{"formula": "anti-rutile dititanium nitride", "case": "compare: elements", "xc": "DFT (PBEsol)", "V0 (PBEsol) [Å³/atom]": 12.03, "PBEsol formation energy [eV per atom]": -1.461, "experiment": "volume 12.37 Å³/atom (diffraction), formation enthalpy -397.4 kJ/mol (handbook value quoted as experimental)"}
{"formula": "Ge2SiO6", "sg": "C2, no. 5", "case": "compare: mixture", "xc": "DFT (PBEsol)", "V0 (PBEsol) [Å³/atom]": 13.32, "PBEsol formation energy [eV per atom]": -2.046}